## Li4ScF7 (P-1), (010) surface
r2SCAN results
ionisation energy: 8.46 eV

## tetragonal TiH2
r2SCAN results
bulk modulus: 149 GPa
measured: bulk modulus 146 GPa (powder, synchrotron X-ray diffraction in a diamond anvil cell to 34 GPa)

## Pd7Zn (110) surface (Fm-3m, No. 225)
r2SCAN results
E_surf: 1.74 J m-2

## Cd2SnO4 (Pbam, No. 55)
r2SCAN results
formation energy per atom: -1.55 eV per atom

## Co5Al6 (Immm, No. 71)
r2SCAN results
ρ: 5.65 g/cc
energy above the convex hull of competing phases: 47 meV/atom
crystal binding energy relative to isolated atoms: 4.57 eV per atom
density of states at the Fermi level: 0.31 per eV per atom

## CaVSi2O6 (C2/c, No. 15)
r2SCAN+U results
V/N: 11.3 Å^3/atom

## SnIrTe (P21/c), element: Sn
r2SCAN results
maximum isomer shift difference Δδ between ¹¹⁹Sn sites: 0.00 mm/s
¹¹⁹Sn QS: 2.58 mm/s

## LaMg5Hg2 (Immm, No. 71)
r2SCAN results
ρ: 5.67 g/cc
energy above the convex hull of competing phases: 5 meV/atom
crystal binding energy relative to isolated atoms: 1.98 eV per atom
density of states at the Fermi level: 0.38 per eV per atom

## SrMg2H6 (P4/mmm, No. 123)
HSE06 results
calculated bandgap: 3.77 eV

## α-Ga4GeO8 (C2/m, No. 12)
r2SCAN results
V/N: 10.8 Å^3/atom
measured: volume 10.84 Å³/atom (diffraction)

## HgFe2O4 (Fd-3m, No. 227)
HSE06 results
calculated lowest direct bandgap: 2.45 eV
ρ: 7.38 g/cc
energy above the convex hull of competing phases: 59 meV/atom

## ordered CdTe0.8S0.2 (P3m1, No. 156)
a photovoltaic cell's simulation (drift-diffusion, with HSE06's gap and AMSET on r2SCAN's bands) results
PCE under a 450 nm laser: 11.1 %
fill factor (FF) under a 450 nm laser: 71 %
J_sc/P_in (450 nm laser): 352 mA/W
V_oc under 450 nm laser irradiation: 0.44 V

## K2CuP (Cmcm, No. 63)
AFQMC on cohesion (with the RPA's size correction) results
AFQMC cohesive energy: 2.62 eV per atom
proportion of the cohesion energy arising from correlation effects: 57.3 %

## HfNiGa (0001) surface (P-62m, No. 189), no spin
r2SCAN results
E_surf: 2.26 J m-2

## Y6Ni2Rh (Immm, No. 71), double counting: fixed, bands: r2scan, kelvin: 600
r2SCAN+DMFT at 600 K with a fixed double counting results
share of the density of states projected onto magnetic ions at the poorer gap edge in dynamical mean-field theory (0 if there is no gap or a wide band sets it): 0.00 %

## Ti2VO4 (Fdd2, No. 43)
HSE06 results
calculated lowest direct bandgap: 1.51 eV
ρ: 4.77 g/cc
energy above the convex hull of competing phases: 29 meV/atom